Computed values

[r2SCAN+rVV10] AlZnHgCuTe4 (space group No. 7): theoretical least direct gap = 1.02 eV
[r2SCAN] NaHf6TaC6Bi2 (space group P-3m1): density = 11.98 g/cm³, energy above competing phases = 62 meV/atom, cohesive energy = 6.95 eV/atom, states at Fermi level = 0.27 per eV per atom
[a hydrogen-like model (on r2SCAN's band mass)] Cu2AlSi2As3Se2 (space group Imm2), interstitial H (remark: a hydrogen-like estimate): defect's acceptor level, above the valence-band top = 0.04 eV, defect's deepest level, from the nearer band edge = 0.04 eV
[r2SCAN+rVV10] Al2Te5 (space group No. 15): formation energy = -0.37 eV/atom
[r2SCAN] HfErN2 (space group No. 141): density = 12.33 g/cm³, energy above competing phases = 48 meV/atom, states at Fermi level = 0.22 per eV per atom
[r2SCAN] Ga2Hf2N(10-10) surface (space group No. 194) (remark: on (10−10), next to Hf): barrier to splitting adsorbed H2 in r2SCAN = 0.15 eV, transition-state energy for splitting H2 in r2SCAN = -0.06 eV, energy of H2's fragments side by side in r2SCAN = -1.57 eV
[r2SCAN] Hf3Ca2O8(100) surface (space group No. 12): ionization energy = 4.48 eV
[r2SCANh] Sb32O47Se (space group P1): net magnetic moment = 0.00 μB/atom
[the study of doping limits (r2SCAN, against HSE06's band edges)] tetragonal silver(II) oxide: p-type doping limit above the valence-band top = 0.26 eV, n-type doping limit below the conduction-band bottom = -0.58 eV
[r2SCAN] L12 triiron aluminide: net magnetic moment = 1.80 μB/atom; vs experiment: Fe3Al (Fm-3m): saturation moment per atom = 1.3 μB
[HSE06] Pa3Ho3Ce2O16 (space group No. 229): density = 9.33 g/cm³, energy above competing phases = 12 meV/atom
[r2SCAN+rVV10] germanium monosulfide (space group No. 148): volume = 23.9 Å³/atom; vs experiment: GeS (Pnma): volume = 20.54 Å³/atom (diffraction)
[r2SCAN+D4] bismuth oxide (space group No. 129): volume = 16.6 Å³/atom; vs experiment: Bi2O3 (P-421c): volume = 16.91 Å³/atom (diffraction)
[RPBE] GaPt(11-20) surface (space group No. 194): adsorption energy of CO by RPBE = -0.72 eV
[r2SCAN+U] Ga3FeAc4O12 (space group No. 167): formation energy = -3.00 eV/atom
[r2SCAN+rVV10] Sn2BF7 (space group No. 62): volume = 15.2 Å³/atom; vs experiment: Sn2BF7 (P21/c): volume = 16.80 Å³/atom (diffraction)